First-principles data

Ge2OF5 (C2/m) by LDA (remark: without LO-TO splitting) => maximum zone-center phonon frequency (no LO-TO splitting) 804 cm^-1
hexagonal boron monophosphide (BP) (P-6m2) by GFN1-xTB (tight binding) => theoretical minimum direct energy gap 0.733 eV [lab value: BP (F-43m): smallest direct gap = 4.25 eV (film, photo- and electroreflectance)]